Computed values

| Formula | Symmetry | System | observed | Theory | Result |
|---|---|---|---|---|---|
| Ba4VN4 | P-1 | - | - | derived from HSE06, and from the study of doping limits (r2SCAN, against HSE06's band edges) | width of the Fermi-level window between the doping limits 0.99 eV |
| Pt3Au2 | R-3m, no. 166 | - | - | DFT (r2SCAN) | magnetization M 0.00 μB/atom |
| La3Ni3Bi | Cmcm, no. 63 | - | - | r2SCAN+rVV10 | mean formation energy of a set of vacancies 1.23 eV |
| (100)-oriented Tl3PbBi surface | C2/m, no. 12 | - | - | r2SCAN+rVV10 | surface energy σ 0.44 J m⁻² |
| (001)-oriented Co4Ga13 surface | C2/m, no. 12 | spin-restricted | - | DFT (r2SCAN) | surface energy σ 0.79 J m⁻² |
| (001)-oriented Ta2NbN surface | P4/nmm, no. 129 | - | - | DFT (r2SCAN) | surface energy σ 1.52 J m⁻² |
| ZrGa3 | Pm-3m | - | ZrGa3 (I4/mmm): volume 17.21 Å³/atom (diffraction) | r2SCAN+rVV10 | V/N 16.9 Å³ per atom |
| (110)-oriented SmIr3P surface | I4mm, no. 107 | - | - | DFT (r2SCAN) | surface energy σ 1.79 J m⁻² |
| BaAl2Si2 | I4/mmm, no. 139 | - | - | DFT (r2SCAN) | ρ 3.57 g cm⁻³; energy relative to competing phases 12 meV atom⁻¹; cohesive energy E_c 4.07 eV/atom; electronic density of states at the Fermi level N(E_F) 0.19 per eV per atom |
| VCr2Si6 | C222, no. 21 | - | - | DFT (r2SCAN) | heat of formation -0.31 eV/atom |
| TlBi2 | P6/mmm, no. 191 | - | - | r2SCAN+rVV10 | V/N 31.3 Å³ per atom |
| Ba5Sb2O2 | P4/mmm, no. 123 | - | - | DFT (r2SCAN) | ε_∞ (r2SCAN) 7.43 |
| NaPd3InSn | P3m1, no. 156 | - | - | DFT (r2SCAN) | heat of formation -0.49 eV/atom |
| LiIn(IO3)4 | P-1, no. 2 | - | band gap 4.27 eV (optical diffuse reflectance) | r2SCAN+rVV10 | calculated band gap 3.79 eV |
| (001)-oriented Tb2PdAl4Ge2 surface | I4/mmm, no. 139 | - | - | DFT (r2SCAN) | surface energy σ 1.15 J m⁻² |
| HfCoSn | P-62m, no. 189 | - | - | DFT (r2SCAN) | shear modulus G 80 GPa; Young's modulus of elasticity 204 GPa |